Calculated properties

Within HSE06, Ti15Sr16PoO48 (R-3, rhombohedral) is found to have a net spin moment of 0.00 μ_B/atom.
Within r2SCAN, Ru4Na3O12 (R-3, rhombohedral) is found to have a net spin moment of 0.00 μ_B/atom.
Within HSE06, Zn2GaO5B (Pbam, orthorhombic) is found to have a net spin moment of 0.00 μ_B/atom.
double perovskite YNMO was studied in r2SCAN+U, where its net spin moment equals 0.50 μ_B/atom. In the lab, it shows a saturation moment per atom of 0.485 μB (polycrystal, magnetisation at 5 K and 5 T).
W4Hf9S (P63/mmc, hexagonal) was studied in r2SCAN, where its net spin moment equals 0.00 μ_B/atom.
Within r2SCAN, Au2Ti4C3 (P-3m1, trigonal) is found to have a net spin moment of 0.00 μ_B/atom.
Within r2SCAN, InCu4Th (F-43m, cubic) is found to have a net spin moment of 0.00 μ_B/atom.
Sc3Gd2Rb5O10 (P2/c, monoclinic) was studied in r2SCAN+rVV10 (remark: the magnetic order is undecided), where its net spin moment equals 0.00 μ_B/atom.
Within r2SCAN+rVV10, delafossite cuprous aluminate (R-3m, rhombohedral) is found to have a net spin moment of 0.00 μ_B/atom.
ZnCs3Cl5 (I4/mcm, tetragonal) was studied in r2SCAN, where its net spin moment equals 0.00 μ_B/atom.
Within r2SCAN, MnFe4Te4 (Pmm2) is found to have a net spin moment of 0.00 μ_B/atom.
Pd4Se (P-421c) was studied in r2SCAN, where its net spin moment equals 0.00 μ_B/atom.
Within r2SCAN, ZnIr2Zr (C2/m, monoclinic) is found to have a net spin moment of 0.00 μ_B/atom.
Within r2SCAN, CoSmGe2 (Cmcm, orthorhombic) (remark: 4f moments left out) is found to have a net spin moment of 0.00 μ_B/atom.
Within r2SCAN, Ga2Zr (P63/mmc, hexagonal) is found to have a net spin moment of 0.00 μ_B/atom.
OsYB2 (Pnma, orthorhombic) was studied in r2SCAN, where its net spin moment equals 0.00 μ_B/atom.
Within r2SCAN+rVV10, In11Ni9RbCs (R3m, rhombohedral) (remark: the magnetic order is undecided) is found to have a net spin moment of 0.04 μ_B/atom.
Within r2SCAN, AlSc3 (P63/mmc, hexagonal) is found to have a net spin moment of 0.41 μ_B/atom.
In3DyO6 (Pcca, orthorhombic) was studied in r2SCAN (remark: 4f moments left out), where its net spin moment equals 0.00 μ_B/atom.
Within r2SCAN, Zn24Ni15Ca (P-1, triclinic) is found to have a net spin moment of 0.00 μ_B/atom.
Within HSE06, Nb2Ti2Ba3O12 (R3m, rhombohedral) is found to have a net spin moment of 0.00 μ_B/atom.
Within r2SCAN, TlSr2NbO6 (P21/c) is found to have a net spin moment of 0.00 μ_B/atom.
Within r2SCAN, GaTi6C3 (P21/m, monoclinic) (remark: the magnetic order is undecided) is found to have a net spin moment of 0.04 μ_B/atom.
Within r2SCAN, PbWTa2HfB4 (Immm, orthorhombic) is found to have a net spin moment of 0.00 μ_B/atom.
NaLiCuPO4 (C2221) was studied in HSE06, where its net spin moment equals 0.00 μ_B/atom.
AlNdSrGeO6 (I-4, tetragonal) was studied in r2SCAN (remark: 4f moments left out), where its net spin moment equals 0.00 μ_B/atom.
Al5AgSe4S4 (F-43m, cubic) was studied in HSE06, where its net spin moment equals 0.00 μ_B/atom.
Within HSE06+D3, Sb2Se3 (antimony triselenide) (P21/c, monoclinic) is found to have a net spin moment of 0.00 μ_B/atom.
Sc3Y4S8 (I4/mmm, tetragonal) was studied in r2SCAN, where its net spin moment equals 0.00 μ_B/atom.
Ru3Pb3O10 (P23, cubic) was studied in r2SCAN, where its net spin moment equals 0.03 μ_B/atom.
Within r2SCAN, CuZr4C2 (P63/mmc, hexagonal) is found to have a net spin moment of 0.00 μ_B/atom.
W2SbAs3S4 (Pc, monoclinic) was studied in HSE06+D3, where its net spin moment equals 0.00 μ_B/atom.